compound  symmetry  system  method  V/N [Å3/atom]  lab value
Sm2Cd3Sn3  Pmmm  -  r2SCAN+rVV10  24.3  -
tetragonal La4CoBi2  I4/mmm  -  r2SCAN+rVV10  31.7  -
monoclinic Sc4ZrO  C2/m  -  r2SCAN+rVV10  19.6  -
Pr2O3  Ia-3  -  r2SCAN  17.8  Pr2O3 (P321): volume = 15.40 Å³/atom (diffraction)
Nb2GeC MAX phase  P63/mmc  no spin  r2SCAN  14.3  -
tetragonal Tl2BaSnTe4  I-42m  -  r2SCAN+rVV10  35.1  -
tetragonal BeGa2S4  I-42m  -  r2SCAN  19.3  -
trigonal Bi7AlGe8Te20  P3m1  spin polarisation off  r2SCAN+D4  31.1  -